Calculated properties

With PBEsol, we obtain for Hf₃ZrTi₂N₆ [P6̄m2] (remark: without LO-TO splitting) an ω_max(Γ) of 674 cm^-1. Calculations on Mg₅Y [P4/mmm] with BEEF-vdW yield a ΔHf of -0.03 eV per atom. Calculations on L12 Ni3Co [Pm-3m] (+0.8% biaxial strain in the (001) plane) with SOGGA (remark: without LO-TO splitting) yield an ω_max(Γ) of 296 cm^-1. With HSE06, we obtain for AgNi₃AuSn [R3m] a ΔHf of 0.15 eV per atom. With HISS, we obtain for Al₂PSb [R3m] a calculated Eg^dir of 1.622 eV. With PBEsol, we obtain for NiRu₃Co₄ [C222] a wavenumber of the lowest-lying optical phonon at the Brillouin zone centre (negative if imaginary) of 121.4 cm^-1. With r2SCAN+rVV10, we obtain for tungstenite (tungsten disulfide) [P6₃/mmc] (at p = 2 GPa) a cell volume per atom of 17.4 Å^3/atom. When WS2 (P63/mmc) at ambient pressure is measured, the volume is 17.68 Å³/atom (diffraction). Calculations on LaZnSi [P6̄m2] with HSE06 yield a D(E) averaged from about 0.2 eV below to about 0.2 eV above EF of 0.513 states/eV per atom and an avg. Fermi velocity vF of 4.571 10⁵ m/s. With PBEsol+DMFT, we obtain for PtPd₂ [Cmcm] a maximum PM-phase persistent d-shell moment of 0.090 μB, a maximum short-time (τ = 0) d-shell moment of 0.759 μB and a QP mass enhancement of 1.100. Calculations on Ta₆C₅ [C2/m] (biaxially strained by +2% in the (001) plane) with HSE06 yield a D(E) averaged from about 0.4 eV below to about 0.4 eV above EF of 0.271 states/eV per atom, an E_strain of 16.11 meV atom⁻¹ and a mean biaxial stress (tension positive) of 10.56 GPa. Calculations on Mg₃ZnO₄ [Pm3̄m] (ε_biax = +2% in the (001) plane, all other strains zero) with HSE06 yield a calculated Eg^dir of 4.780 eV. With LDA, we obtain for BaMg₂AgIn [I4mm] a D(E) averaged from about 0.2 eV below to about 0.2 eV above EF of 0.825 states/eV per atom. With optB88-vdW, we obtain for Ge₃Sn₃S₂Se₄ [P3̄m1] (remark: doubtful: it includes the strain energy of another functional's geometry) a ΔHf of -0.41 eV per atom. With PET-OMat-S (machine-learned potential), we obtain for SrMoAsO₆ [P312] a G_VRH of 34.31 GPa, an isotropic Young's modulus in the Voigt–Reuss–Hill (VRH) scheme of 91.97 GPa, an elastic modulus C11 of 202.7 GPa, an elastic modulus C12 of 133.6 GPa, an elastic modulus C13 of 42.91 GPa and an elastic modulus C33 of 108.6 GPa. With PBEsol, we obtain for ZrTiTa₄Mo₆ [C2/m] (at p = 2.5 GPa) a cell volume per atom of 16.2 Å^3/atom. With PBEsol+SOC, we obtain for Co₂Pt₈ZnCd [I4/mmm] a magnetization M of 0.43 μ_B/atom. With HSE06, we obtain for HgCdSSe [R3m] a calculated E_gap of 0.75 eV. With GFN1-xTB (tight binding), we obtain for PbSi₅C₂ [Amm2] a D(E) averaged from about 0.2 eV below to about 0.2 eV above EF of 0.356 states/eV per atom, a G_VRH of 47.09 GPa, an isotropic Young's modulus in the Voigt–Reuss–Hill (VRH) scheme of 123.3 GPa, a Poisson's ratio (Hill) of 0.309, a polycrystalline longitudinal elastic wave velocity vl of 6.148 km s⁻¹ and a vt (polycrystal) of 3.233 km s⁻¹. Calculations on InGaAlSb3 [C2221] with PBEsol (remark: without LO-TO splitting) yield an ω_max(Γ) of 313 cm^-1. With HSE06, we obtain for InGa₄P₃As₂ [R3m] (+0.5% strain applied along the [112̄0] axis) a wavenumber of the lowest-lying optical phonon at the Brillouin zone centre (negative if imaginary) of 46.00 cm^-1. With LDA, we obtain for PbV2O6 [P-31m] a calculated E_gap of 0.21 eV. Experiment gives PbV2O6 (Pnma) a band gap of 2.6 eV. With r2SCAN, we obtain for In₂Al₂PSb₃ [P3m1] a D_calc of 4.739 g/cm³, a ⟨dNN⟩ of 2.623 Å, a lattice parameter a of 4.362 Å, a lattice parameter c of 14.46 Å and an avg. NN distance at the Sb site (4 neighbors) of 2.739 Å. With PBEsol, we obtain for TaMo2Pt [Ama2] (remark: doubtful) a mixing enthalpy with respect to Pm3̄n Mo₃Pt and Pm3̄n Ta₃Pt of -29.91 meV atom⁻¹. With PBEsol, we obtain for SrSe (strontium selenide) [R3m] a cell volume per atom of 30.1 Å^3/atom. In experiments on SrSe (Fm-3m), the volume is 30.23 Å³/atom (diffraction).